Simulation summary

formula & symmetry & case & measured & method & remark & volume [Å³ per atom] \\
\hline
Fe7Co & Im-3m & - & - & DFT (LDA) & - & 10.5 \\
cubic KCdF3 & Pm-3m & - & KCdF3 (Pnma): volume 16.13 Å³/atom (diffraction) & DFT-PBEsol & - & 16.9 \\
rhombohedral Cu1 Sb2 Sn1 & No. 160 & - & - & PET-OMat-S (machine-learned potential) & - & 30.3 \\
rock-salt tin selenide & - & - & volume 27.27 Å³/atom (diffraction) & RPBE & - & 28.7 \\
trigonal Se1 Te5 Zn6 & No. 156 & +2% strain applied along the [11̄00] axis & - & vdW-DF-cx & - & 27.6 \\
hexagonal Mo1 N6 Nb2 Ta2 V1 & No. 174 & - & - & DFT-PBE & - & 11.2 \\
hexagonal Cd1 Ge1 Lu1 & No. 186 & - & - & PW91 & - & 21.6 \\
orthorhombic zinc germanium nitride & - & -3% biaxial strain parallel to (001) & unstrained ZnGeN2 (Pna21): volume 11.40 Å³/atom (diffraction) & DFT-PBEsol & - & 10.8 \\
HfZrV2S8 & P2/m & - & - & PBE+D3(BJ) & - & 18.8 \\
GaAlN2 & R3m & - & - & DFT-PBEsol & - & 11.7 \\
cubic Co3 Rh1 & No. 221 & - & - & PET-OMat-S (machine-learned potential) & - & 11.9 \\
cubic Ca3 F8 Pb1 & No. 221 & - & - & DFT-PBE & - & 15.0 \\
trigonal Al1 Ga5 P6 & No. 156 & - & - & PET-MAD-S 1.6 (machine-learned potential) & - & 20.3 \\
tetragonal I1 K1 O4 & No. 88 & - & volume 17.49 Å³/atom (diffraction) & MACE-MPA-0 (machine-learned potential) & - & 19.0 \\
B2 TiRu & No. 221 & - & volume 14.47 Å³/atom (diffraction) & DFT-r2SCAN & - & 14.5 \\
orthorhombic O8 Ru3 W1 & No. 65 & - & - & DFT-PBEsol & - & 10.6 \\
NbCoSn half-Heusler & - & -1.5% biaxial strain parallel to (001) & unstrained NbCoSn (F-43m): volume 17.57 Å³/atom (diffraction) & DFT-PBEsol & - & 16.7 \\
LaY3O6 & R3 & - & - & PET-OMat-S (machine-learned potential) & - & 15.4 \\
rhombohedral C2 Ta1 Ti1 & No. 160 & +1% biaxial strain parallel to (0001) & - & DFT-PBE & - & 13.8 \\
rhombohedral B1 In1 P1 Sb1 & No. 160 & 3 GPa & - & DFT-PBEsol & - & 20.8 \\
NbTi3O8 & C222 & - & - & SevenNet-l3i5 (machine-learned potential) & - & 12.2 \\
Ga4Sb3As & Cm & +2% biaxial strain in the (001) plane & - & DFT-PBE & - & 29.1 \\
trigonal Ge1 Si5 & No. 156 & - & - & PET-OMat-S (machine-learned potential) & - & 20.9 \\
trigonal Al1 As1 In2 P2 & No. 156 & - & - & DFT-r2SCAN & - & 24.8 \\
hexagonal ordered In₀.₅Ga₀.₅Se & No. 186 & - & - & rev-vdW-DF2 & - & 27.4 \\
hexagonal Bi1 In1 Ni4 & No. 187 & 8 GPa & - & DFT-PBE & - & 14.0 \\
hexagonal C2 Si1 Ta1 & No. 186 & +2.25% biaxial strain parallel to (0001) & - & DFT-PBEsol & - & 12.6 \\
trigonal As1 B2 Sb1 & No. 156 & -0.8% biaxial strain parallel to (0001) & - & PW91 & - & 16.3 \\
Fe6PtAg & P4/mmm & - & - & PET-OMat-S (machine-learned potential) & doubtful: it relaxed to a cell whose proportions differ from the given one's by over 8% & 13.2 \\
orthorhombic tungsten phosphide & - & - & volume 14.39 Å³/atom (diffraction) & DFT-PBE & - & 14.7 \\
monoclinic chromium thiophosphate & No. 12 & -2.25% biaxial strain parallel to (001) & unstrained CrPS4 (C2): volume 20.16 Å³/atom (diffraction) & DFT (LDA) & - & 18.3 \\
corundum-type indium oxide & - & - & volume 12.61 Å³/atom (diffraction) & DFT-PBE & - & 13.5 \\